Crystal  Space group  Method  Remark  Result  experiment
ZrTiIr  Imma, orthorhombic  DFT-r2SCAN  -  intrinsic resistivity at 300 K 36 uOhm cm  -
CsNa2H2F  Immm, orthorhombic  AFQMC  -  crystal binding energy relative to isolated atoms 2.601 eV per atom  -
VMnAs  P4/nmm, tetragonal  DFT-r2SCAN  -  length of lattice vector a 3.697 Å; unit-cell parameter c 6.537 Å; crystallographic density Dx 6.721 g/cm³; ⟨dNN⟩ 2.558 Å  a = 3.722, c = 6.483 Å (diffraction)
Na2ZrAs2  P-3m1  PET-OMat-S (machine-learned potential)  -  B0 31 GPa  -
NbRhGe  F-43m, cubic  WC  -  hole effective mass (harmonic mean over directions) 0.401 m0  -
CsNiH  Cmcm  DFT-HSE06  without LO-TO splitting  maximum zone-center phonon frequency (no LO-TO splitting) 1539 cm-1  -
Ba4Pd4Te3Se  Imm2  DFT-PBEsol  -  atomic volume 27 Å^3/atom  -
tetragonal germanium monophosphide  I4mm, tetragonal  DFT (LDA)  -  atomic volume 17 Å^3/atom  GeP (C2/m): volume 20.75 Å³/atom (90 K, diffraction)